With PW91, we obtain for HfZrCN in P3m1 a V/N of 12.4 Å^3/atom. With r2SCAN meta-GGA, we obtain for Ti2CIn MAX phase a V/N of 15.0 Å^3/atom. Experiment gives CuBr (F-43m) at ambient pressure a volume of 23.09 Å³/atom (diffraction). With GFN1-xTB (tight binding), we obtain for gamma-copper(I) bromide in F-43m (pressure: 1 GPa) a V/N of 24.0 Å^3/atom. Calculations on ordered Mg0.25Zn0.75Se in P-43m with PET-OMAD-S (machine-learned potential) yield a V/N of 23.3 Å^3/atom. Experimentally, RbBr (Fm-3m) has a volume of 40.65 Å³/atom (diffraction). Calculations on B1 rubidium bromide with DFT (PBE) yield a V/N of 43.2 Å^3/atom. Calculations on Sc2CuAu in P4/mmm with PET-MAD-S 1.6 (machine-learned potential) yield a V/N of 18.4 Å^3/atom. With PET-MAD-S 1.6 (machine-learned potential), we obtain for PtCuAl2 in P3m1 a V/N of 14.5 Å^3/atom. Calculations on CuAl5 in P4/mmm with DFT (PBEsol) yield a V/N of 15.1 Å^3/atom.